Calculated properties

At the LDA level, Ga1 Mn1 Ru2 (space group Fm-3m) (in the Co₂MnGa lattice) shows a magnetization M of 0.53 μB per atom.
According to PBEsol, Pd6 Sb1 Sc1 (space group P4/mmm) has a bulk modulus of 175 GPa.
At the HSE06 level, B1 Co2 Ge1 La1 (space group I4mm) shows a density of electronic states g(E) within roughly 0.2 eV on either side of the Fermi level of 0.372 states/eV per atom.
At the mBEEF level, Ni3 W1 Zn2 (space group P4/mmm) shows a density of electronic states g(E) within roughly 0.2 eV on either side of the Fermi level of 0.523 states/eV per atom.
According to r2SCAN, Ca1 O2 Sb2 Sc2 Sr1 (space group Pmm2) has a ΔH_f of -2.26 eV atom⁻¹.
At the r2SCAN+SOC level, Hf1 N6 Ta2 Zr3 (space group P-6m2) (in the HfTa₂Nb₃N₆ lattice) shows a calculated band gap of 0.00 eV.
At the PET-OMAD-S (machine-learned potential) level, Au4 Zn3 Zr1 (space group P4/mmm) shows a ΔH_f of -0.32 eV atom⁻¹.
At the HSE06 level, Ag1 O4 V1 Zn1 (space group I-4) shows a ΔH_f of -1.72 eV atom⁻¹.
At the r2SCAN level, Cs1 H2 Li1 (space group R3m) shows an electron effective mass m* of 0.61 m₀.
At the r2SCAN+rVV10 level, Hf1 Sb1 Sc1 (space group P4/nmm) shows a calculated band gap of 0.00 eV.
At the r2SCAN level, Ba1 Cr1 O6 Sr1 Ta1 (space group F-43m) (under 2 GPa pressure) (remark: not the ground state) shows a magnetization M of 0.30 μB per atom.
At the MS-PBEl level, NiAl (nickel monoaluminide) (space group Pmmn) (remark: doubtful: it includes the strain energy of another functional's geometry) shows a ΔH_f of -0.62 eV atom⁻¹. When NiAl (Pm-3m) is measured, the formation enthalpy is -133 kJ/mol, or -0.687 eV per atom (give or take 0.018, at room temperature, by solution calorimetry).
At the r2SCAN level, Pb4 S3 Te1 (space group Amm2) shows an average volume per atom of 29.0 Å^3/atom.
At the PBEsol level, KTlGeCl6 (space group F-43m) (remark: without LO-TO splitting) shows a highest Γ-point phonon frequency of 312 cm-1.
At the MS-B86bl level, zinc orthosilicate-II (remark: doubtful: it includes the strain energy of another functional's geometry) shows a ΔH_f of -1.88 eV atom⁻¹. In experiments on Zn2SiO4 (R-3), the formation enthalpy is -1636.7 kJ/mol (298 K).
According to PET-OMat-S (machine-learned potential), Co1 Pb2 (space group I4/mcm) has a Voigt–Reuss–Hill shear modulus of 22.53 GPa, a Hill Young's modulus E_H of 58.46 GPa, a C11 of 81.57 GPa, a C12 of 14.33 GPa, a C13 of 40.58 GPa and a C33 of 89.62 GPa.
According to r2SCAN, SrPbF6 (space group P312) (remark: doubtful: two programs disagree under PBEsol) has a length of lattice vector a of 5.518 angstrom.
At the LDA level, Hf1 N1 Nb1 (space group Pmn2₁) (remark: doubtful: it includes the strain energy of another functional's geometry) shows a ΔH_f of -1.37 eV atom⁻¹.
According to PBEsol, rock-salt ZrC (space group Fm-3m) has a density of electronic states g(E) within roughly 0.2 eV on either side of the Fermi level of 0.152 states/eV per atom and an average Fermi velocity of 5.635 10⁵ m/s.
At the r2SCAN level, Sc₂SiO₅ (scandium monosilicate) (space group I4₁/amd) shows a hole effective mass (harmonic mean over directions) of 1.737 m₀.
At the PBEsol level, In4GaAs5 (space group Imm2) (-3% uniaxial strain along [100]) shows a ΔE vs. the undeformed cell of 6.205 meV atom⁻¹ and a uniaxial normal stress (compression negative) of -2.480 GPa.
According to r2SCAN, Cu2OSe (space group I-42d) has a density of 6.153 g/cm³, a mean nearest-neighbor separation of 2.049 angstrom, a length of lattice vector a of 4.868 angstrom, a length of lattice vector c of 10.12 angstrom and an average Cu-site bond length (2 nearest neighbors) of 1.938 angstrom.
At the r2SCAN level, V2GaC (space group P63/mmc) (+1.2% uniaxial strain along [11-20]) shows a calculated band gap of 0.00 eV.
At the PBEsol level, NaMoCl6 (space group R-3) (+1% uniaxial strain along [0001]) shows an average volume per atom of 24.9 Å^3/atom.